Calculated properties

hexagonal zinc telluride (P6_3mc, hexagonal) was studied in PBE+D3(BJ), where its shear modulus (Hill average) equals 22.29 GPa, its Young's modulus (Hill average) equals 58.20 GPa, its elastic constant C11 equals 82.31 GPa, its elastic constant C12 equals 37.89 GPa and its elastic constant C13 equals 28.37 GPa. As measured, ZnTe (F-43m) has a shear modulus of 23.4 GPa and a Young's modulus of 60 GPa (polycrystal, 298 K).